Computed values

Calculations on CaPdH6 (R-3m) with hybrid DFT (HSE06) (remark: without LO-TO splitting) yield a top zone-centre optical mode of 2072 cm⁻¹.
With hybrid DFT (HSE06), we obtain for Cr2Mn3Al (P4/mmm) (at 20 GPa) (remark: without LO-TO splitting) a top zone-centre optical mode of 470 cm⁻¹.
With SevenNet-l3i5 (machine-learned potential), we obtain for K2PdS2 (Cmc2_1) a formation energy per atom of -0.92 eV per atom.
Calculations on Mg3Zn3Se5Te (P3m1) with DFT (PBEsol) yield a calculated smallest direct gap of 0.740 eV.
Calculations on L12 CoPt3 (+3.6% shear strain between [110] and [001]) with hybrid DFT (HSE06) yield a calculated bandgap energy of 0.00 eV.
With DFT-LDA, we obtain for AgCuHgGeTe4 (I-4) a formation energy per atom of -0.06 eV per atom.
Calculations on MgHgBeS3 (Imm2) (-4.5% biaxial strain in the (001) plane) with DFT (r2SCAN) yield a lowest optical-branch frequency at the BZ center (negative for an imaginary mode) of 20.52 cm⁻¹.
Experiment gives unstrained NbTe2 (C2/m) a band gap of 0 eV (a metal, no gap). Calculations on 1T-NbTe2 (+1.5% uniaxial strain along [11-20]) with optB86b-vdW yield a calculated bandgap energy of 0.00 eV.